Computed values

GeSi5 (Imm2), (100) surface, 5.8-Å-thick slab passivated with hydrogen by DFT-HSE06 -> calculated band gap 2.22 eV
NbTiN2 (P-3m1), (10-10) surface, d_slab = 7.6 Å by DFT-PBEsol -> electronic DOS in a window of about ±0.2 eV centered on the Fermi energy 0.570 states/eV per atom
B2NP (R3m) by DFT-HSE06 -> calculated band gap 1.28 eV
SnSb (P63/mmc) by DFT-r2SCAN -> calculated band gap 0.00 eV [experimental value: SnSb (alloy, R-3m): band gap 0 eV (metallic, no gap)]